HfZrGe2O8 (Cm), at 20 GPa
functional: r²SCAN
static dielectric constant: 10.8

Ag2SeI4 (I4/m)
functional: r²SCAN
static dielectric constant: 13.2

YPS (Fd-3m)
functional: PBEsol
static dielectric constant: 16.4

CdBe4S2Se3 (Imm2)
functional: r²SCAN
static dielectric constant: 8.6

Zn3Ga2Se6 (R3), +1% uniaxial strain parallel to [0001]
functional: r²SCAN
static dielectric constant: 9.8

RbAcS2 (P63/mmc)
functional: r²SCAN
static dielectric constant: 10.8

molybdenum dinitride (P-6m2)
functional: r²SCAN
remark: doubtful
static dielectric constant: 14.9

Li3F2Cl (P-3m1)
functional: PBEsol
static dielectric constant: 17.5

NaAlSe2 (P-3m1)
functional: PBEsol
static dielectric constant: 12.9

HgMg3Te2Se2 (Cmm2)
functional: r²SCAN
static dielectric constant: 10.6

MgGa2S3Te (P1)
functional: r²SCAN
static dielectric constant: 8.6

RbYLuF7 (Amm2), in the unit cell of CsYLuF7
functional: PBEsol
static dielectric constant: 10.5

ZnCdP4 (Pc)
functional: r2SCAN+D3(BJ)-ATM
static dielectric constant: 10.3

Sr2Zr3O8 (C2/m)
functional: PBEsol
static dielectric constant: 16.5

KNa2ZnH5 (Immm), (001) plane strained biaxially by -0.5%
functional: PBEsol
static dielectric constant: 14.1

KI2 (P-1)
functional: PBEsol
static dielectric constant: 11.3

NaLa2TaS6 (P21/c)
functional: r²SCAN
static dielectric constant: 31.3

Na4H2O2BrCl (Pm)
functional: r2SCAN+D3(BJ)
static dielectric constant: 6.2

Mg2SnSiO6 (R3)
functional: PBEsol
static dielectric constant: 10.5

Ca2P2O7 (C2/m)
functional: PBEsol
static dielectric constant: 7.8
experiment: Ca2P2O7 (α, P21/c): static permittivity 7.8 (ceramic, microwave frequency)

CsKRb2Mg4Sb4 (I4mm)
functional: r2SCAN+D3(BJ)
static dielectric constant: 10.8

Hg2SiSeS3 (P1)
functional: r²SCAN
static dielectric constant: 16.0

ordered AlAs0.8Sb0.2 (I-4m2)
functional: PBEsol
remark: doubtful
static dielectric constant: 12.2

post-perovskite magnesium metagermanate, +2.25% [010] uniaxial strain, lateral dimensions fixed
functional: r²SCAN
static dielectric constant: 26.5
experiment: unstrained MgGeO3 (Pbca): static permittivity 6.8 (polycrystal, microwave dielectric measurement)

vacancy-ordered double perovskite rubidium hexachlorotitanate(IV) (Fm-3m)
functional: PBEsol
static dielectric constant: 8.1

Cs2CaCd2S4 (C2/m), +1.2% uniaxial strain parallel to [100]
functional: PBEsol
static dielectric constant: 12.2

LiTiRhPb (F-43m), +1% [001] uniaxial strain, lateral dimensions fixed
functional: PBEsol
static dielectric constant: 36.7

BaSrLa4Zn2O10 (I422)
functional: r²SCAN
static dielectric constant: 48.8

lithium triniobate (Cm), pressure: 4 GPa
functional: PBEsol
static dielectric constant: 26.2
experiment: LiNb3O8 (P21/c) at ambient pressure: static permittivity 34

Mg4S2SeTe (I-42m)
functional: r²SCAN
static dielectric constant: 6.8

Na3RbAg2Bi2 (Pm)
functional: r²SCAN
remark: doubtful
static dielectric constant: 19.4

CsAgO2 (C2/c)
functional: r²SCAN
static dielectric constant: 6.6